* rhodium(III) oxide(II): r2SCAN+rVV10//rev-vdW-DF2 (remark: not checked against measurements) ΔEf -0.95 eV atom⁻¹ [measured: Rh2O3 (phase not stated): formation enthalpy -383 kJ/mol (298 K)]
* zinc nitride in Ia-3, no. 206: optB88-vdW//rev-vdW-DF2 (remark: not checked against measurements) ΔEf 0.01 eV atom⁻¹ [measured: formation enthalpy -22.2 kJ/mol, or -0.046 eV/atom (cubic D5_3 type, 298 K)]
* molybdenum(II) bromide in Cmce, no. 64: optB88-vdW//rev-vdW-DF2 (remark: not checked against measurements) ΔEf (from solid Mo and Br₂ gas) -0.93 eV atom⁻¹
* beta-palladium(II) chloride: optB88-vdW//rev-vdW-DF2 (remark: not checked against measurements; counts from a falsely ferromagnetic state of an element; has imaginary modes) ΔEf -0.67 eV atom⁻¹ [measured: PdCl2 (phase not stated): formation enthalpy -199 kJ/mol, or -0.687 eV/atom (298 K)]
* NiAs-type VP in P63/mmc: rev-vdW-DF2 (remark: not checked against measurements) ΔEf (from solid V and black phosphorus) -0.85 eV atom⁻¹
* trinickel aluminide in Pm-3m, no. 221: RPBE on rescaled r2SCAN geometries (remark: run without spin, though r2SCAN would give the crystal moments) ΔEf -0.42 eV atom⁻¹ [measured: formation enthalpy -150.8 kJ/mol, or -0.3907 eV/atom (α')]
* iridium monoboride in Cmcm, no. 63: rev-vdW-DF2 (remark: not checked against measurements) ΔEf -0.20 eV atom⁻¹
* L12 Pt3Zn in Pm-3m: optB88-vdW//rev-vdW-DF2 (remark: not checked against measurements) ΔEf -0.32 eV atom⁻¹
* D023 hafnium trialuminide: r2SCAN+rVV10//rev-vdW-DF2 ΔEf -0.44 eV atom⁻¹ [measured: formation enthalpy -148 kJ/mol, or -0.3835 eV/atom (powder, 300 K, high-temperature direct drop calorimetry)]
* scandium bromide in R-3, no. 148: RPBE//rev-vdW-DF2 (remark: not checked against measurements; has imaginary modes) ΔEf (from solid Sc and Br₂ gas) -1.72 eV atom⁻¹
* C40 niobium disilicide in P6_422, no. 181: RPA@PBEsol//rev-vdW-DF2 (remark: not checked against measurements) ΔEf -0.54 eV atom⁻¹ [measured: formation enthalpy -138.1 kJ/mol (hexagonal, 298 K)]
* divanadium carbide in Pbcn, no. 60: RPBE//rev-vdW-DF2 (remark: not checked against measurements) ΔEf -0.48 eV atom⁻¹ [measured: V2C (phase not stated): formation enthalpy -147.28 kJ/mol, or -0.50881 eV/atom (298 K)]
* B2 RhAl in Pm-3m: r2SCAN+rVV10//rev-vdW-DF2 ΔEf -1.16 eV atom⁻¹ [measured: formation enthalpy -212.7 kJ/mol, or -1.102 eV/atom (powder, direct synthesis calorimetry)]
* β1-NiZn in P4/mmm: optB88-vdW//rev-vdW-DF2 (remark: not checked against measurements) ΔEf -0.26 eV atom⁻¹
* Ta5B6 in Cmmm: RPBE//rev-vdW-DF2 (remark: not checked against measurements) ΔEf -0.78 eV atom⁻¹
* MnP-type tungsten phosphide: optB88-vdW//rev-vdW-DF2 (remark: not checked against measurements) ΔEf (from solid W and black phosphorus) -0.34 eV atom⁻¹
* Ni23B6 in Fm-3m, no. 225: r2SCAN+rVV10//rev-vdW-DF2 (remark: not checked against measurements) ΔEf -0.17 eV atom⁻¹
* Nb4N5 in I4/m: RPBE//rev-vdW-DF2 (remark: not checked against measurements) ΔEf -0.87 eV atom⁻¹
* rhodium pentafluoride in P2_1/c, no. 14: r2SCAN+rVV10//rev-vdW-DF2 (remark: not checked against measurements; open d shells are described poorly without a U) ΔEf -1.56 eV atom⁻¹
* tantalum tetraiodide in P-1, no. 2: optB88-vdW//rev-vdW-DF2 (remark: not checked against measurements) ΔEf (from solid Ta and I₂ gas) -0.82 eV atom⁻¹
* aluminum chloride in C2/m, no. 12: RPBE//rev-vdW-DF2 (remark: not checked against measurements) ΔEf -1.43 eV atom⁻¹ [measured: formation enthalpy -704.2 kJ/mol (298.15 K)]
* high-temperature trivanadium pentoxide in C2/c, no. 15: optB88-vdW//rev-vdW-DF2 (remark: not checked against measurements; open d shells are described poorly without a U) ΔEf -2.58 eV atom⁻¹ [measured: V3O5 (P2/c): formation enthalpy -462 kcal/mol (298 K)]
* titanium dichloride in R3m, no. 160: rev-vdW-DF2 (remark: not checked against measurements) ΔEf -1.73 eV atom⁻¹ [measured: TiCl2 (P-3m1): formation enthalpy -123 kcal/mol (298 K)]
* OsAl in Pm-3m: r2SCAN ΔEf -0.48 eV atom⁻¹ [measured: formation enthalpy -77 kJ/mol (powder, direct synthesis calorimetry)]